Calculated properties

MoW2TaSi8 (No. 65) / DFT (PBEsol) / intrinsic resistivity at 300 K: 24 μΩ·cm
titanium diselenide (TiSe2) (No. 227) / DFT (PBEsol) / polycrystalline longitudinal elastic wave velocity v_l: 3.887 km/s / polycrystalline transverse sound velocity: 2.140 km/s / θ_D^el: 256.9 K; vs experiment: TiSe2 (hexagonal layered, charge density wave state, P-3m1): Debye temperature 209 K (ceramic, calorimetric, low-temperature heat capacity fit)
stannite-type HgCu2GeTe4 / DFT (r2SCAN) / softest optical mode frequency at q = 0 (negative if unstable): 36.29 1/cm
Cd5ZnTe6 (No. 157) / bond-order (force field) / volume per atom: 33 Å³ per atom
NaKRbAs (No. 186) / rSCAN / volume per atom: 34 Å³ per atom
LuFrSe2 (No. 194) / DFT (PBEsol) / m_e*: 0.42 m₀
CaSrS2 (No. 166) / DFT (PBEsol) / θ_D^el: 386.0 K
zirconium germanate (ZrGeO4) (No. 65), (010) in-plane biaxial strain of -2.25% / rigid-ion Morse (force field) / volume per atom: 11 Å³ per atom; vs experiment: unstrained ZrGeO4 (I41/a): volume 10.41 Å³/atom (diffraction)
Be4CdSSe4 (No. 119) / DFT (PBEsol) / ΔE_f: -0.8 eV per atom
AlIn2Sc2N5 (No. 166) / LMBJ / calculated E_g^dir: 2.977 eV
Zn2CdCu3S6 (No. 156) / MACE-MPA-0 (machine-learned potential) / softest optical mode frequency at q = 0 (negative if unstable): 30.13 1/cm
PbCaO2S (No. 99) / DFT (PBEsol) (remark: without LO-TO splitting) / top zone-centre optical mode: 478 1/cm
NiNb2 (No. 140), (100) in-plane biaxial strain of +1.6% / DFT (PBEsol) / softest optical mode frequency at q = 0 (negative if unstable): 98.10 1/cm
PdNi5Mg3Sb3 (No. 44) / MACE-MPA-0 (machine-learned potential) / bulk modulus B: 108 GPa
silver aluminium sulfide (AgAlS2) (No. 156), (0001) in-plane biaxial strain of -1.5% / DFT (r2SCAN) / energy difference ΔE with respect to the unstrained lattice: 4.367 meV/atom / avg. in-plane stress (+ = tension): -2.612 GPa
HfTi2Ru3Al6 (Imm2) / PET-OMat-S (machine-learned potential) (remark: without LO-TO splitting) / top zone-centre optical mode: 391 1/cm
L12 InNi3 / r2SCAN+SOC / magnetic moment: 0.2 μB/atom
Zn2HgMgTe2Se2 (No. 5) / DFT (PBEsol) / reciprocal of the direction-averaged inverse hole effective mass: 0.208 m₀ / VRH shear modulus G: 18.43 GPa / VRH-averaged elastic modulus E: 49.16 GPa / highest Gamma-point phonon wavenumber of the calculated cell: 295.0 1/cm / alloy formation enthalpy from the I-42m parent compounds MgHgZn2Se4 and MgHgZn2Te4: 7.921 meV/atom / Hill-averaged Poisson ratio: 0.334
Cd3MgS2Se2 (No. 160) / DFT (r2SCAN) / ΔE_f: -0.9 eV per atom
AlW2 (No. 140) / rev-vdW-DF2 / DOS near E_F (about ±0.4 eV): 0.681 states/eV per atom
InZn2MgCa (No. 119) / hybrid DFT (HSE06) / softest optical mode frequency at q = 0 (negative if unstable): 90.76 1/cm
LuSi2NbO8 (No. 119) / DFT (PBEsol) / volume per atom: 11 Å³ per atom
Bi2Sr2O7 (No. 74) / MACE-MPA-0 (machine-learned potential) / volume per atom: 16 Å³ per atom
Sn3Si2C3 (No. 42) / DFT (r2SCAN) / ρ_calc: 5.271 g/cm3 / average nearest-neighbor distance: 2.037 angstrom / unit cell dimension a: 6.310 angstrom / unit-cell parameter b: 7.370 angstrom / lattice constant c: 12.15 angstrom / average distance from the Sn site to its 4 nearest neighbors: 2.595 angstrom
InNaS2 (No. 164) / PET-MAD-S 1.6 (machine-learned potential) / elastic stiffness coefficient c44: 16.83 GPa / Hill-averaged Poisson ratio: 0.288 / polycrystalline longitudinal elastic wave velocity v_l: 4.609 km/s / polycrystalline transverse sound velocity: 2.514 km/s / θ_D^el: 301.7 K
Cd3SbBr2Cl (No. 6) / PET-OMAD-S (machine-learned potential) (remark: without LO-TO splitting) / top zone-centre optical mode: 242 1/cm
Ga2AlN3 (Imm2), +1% biaxial strain in the (001) plane / DFT (PBEsol) / calculated E_g^dir: 2.394 eV; vs experiment: Ga2AlN3 (alloy, P63mc): band gap 4.09 eV (film, photoluminescence peak)
Ge5SSe3Te (No. 160), (0001) in-plane biaxial strain of -0.5% / DFT (r2SCAN) / unit cell dimension a: 3.926 angstrom / lattice constant c: 53.95 angstrom / ρ_calc: 5.254 g/cm3 / average nearest-neighbor distance: 2.635 angstrom / shortest center-to-vertex distance in the Te coordination polyhedron: 2.751 angstrom / maximum distance from Te to its first-shell neighbors: 3.278 angstrom
Zn2Hg2CdSe5 (No. 160), (0001) in-plane biaxial strain of +2.4% / PET-OMAD-S (machine-learned potential) / energy difference ΔE with respect to the unstrained lattice: 8.134 meV/atom / avg. in-plane stress (+ = tension): 2.056 GPa
reidite (ZrSiO4) (I41/a), +2.4% biaxial strain in the (001) plane / DFT (PBEsol) / energy difference ΔE with respect to the unstrained lattice: 16.36 meV/atom / avg. in-plane stress (+ = tension): 10.81 GPa
HgPtTaLi (No. 216) / PET-OMat-S (machine-learned potential) / polycrystalline longitudinal elastic wave velocity v_l: 3.787 km/s / polycrystalline transverse sound velocity: 1.731 km/s / θ_D^el: 229.1 K
delta-tungsten mononitride (No. 187) / DFT (PBEsol) / volume per atom: 10 Å³ per atom; vs experiment: volume 10.23 Å³/atom (diffraction)